{"formula": "CdSnO3", "sg": "Pnma", "xc": "GLLB-SC", "computed lowest direct band-gap energy E_dir [eV]": 2.688, "measured": "band gap = 3.0 eV (powder)"}
{"formula": "MgGeO₂", "sg": "P3m1", "xc": "LDA", "computed lowest direct band-gap energy E_dir [eV]": 1.303}
{"formula": "Al₂YLaO₆", "sg": "I-42m", "case": "1.5 GPa", "xc": "r2SCAN", "computed lowest direct band-gap energy E_dir [eV]": 4.184}
{"formula": "HgZn₇S₈", "sg": "P3m1", "xc": "LDA", "computed lowest direct band-gap energy E_dir [eV]": 1.845}